Ca2CO4 (Fddd) / r²SCAN+rVV10 / volume: 11 Å³ per atom [observed: Ca2CO4 (Pnma): volume 9.22 Å³/atom (diffraction)]
Gd2Pt17 (P-6m2) / DFT-PBE / density: 17.60 g/cm³ / energy above competing phases: 40 meV/atom / cohesive energy: 5.74 eV/atom / states at Fermi level: 0.81 per eV per atom